First-principles data

| Compound | Symmetry | Theory | V/N [Å3/atom] | lab value |
|---|---|---|---|---|
| tetragonal CuCoV | No. 107 | GGA-PBE | 12.0 | - |
| low quartz (SiO2) | - | GGA-PBE | 12.6 | volume 12.55 Å³/atom (diffraction) |
| monoclinic Co2Fe2Mn | No. 12 | PET-OMat-S (machine-learned potential) | 11.5 | - |
| FeCo | Cmmm | EAM (force field) | 11.4 | FeCo (Pm-3m): volume 11.66 Å³/atom (diffraction) |
| tetragonal AlZnV2 | No. 123 | GGA-PBEsol | 13.5 | - |
| tetragonal TaTiBa2O6 | No. 123 | GGA-PBEsol | 13.1 | - |
| tetragonal HfGeSi4N8 | No. 82 | PET-OMat-S (machine-learned potential) | 11.0 | - |
| rhombohedral ZrBaPI | No. 160 | PET-OMat-S (machine-learned potential) | 29.6 | - |
| rhombohedral Sn2AuIrZr2 | No. 160 | r2SCAN+D3(BJ)-ATM | 21.8 | - |
| orthorhombic TiSe | No. 62 | GGA-PBEsol | 16.9 | volume 17.56 Å³/atom (diffraction) |
| rhombohedral ScIn3O6 | No. 146 | GGA-PBEsol | 12.5 | - |
| trigonal Sn4Cu3Au | No. 164 | SevenNet-l3i5 (machine-learned potential) | 20.3 | - |
| rhombohedral Cu3AgO2 | No. 166 | GGA-PBE | 14.7 | - |
| monoclinic Ge2Bi2Te5 | No. 8 | GGA-PBE | 34.1 | - |
| In2AlP2Sb | P-3m1 | GGA-PBEsol | 21.1 | - |
| monoclinic Li4H8O4BrCl3 | No. 6 | GGA-PBEsol | 11.1 | - |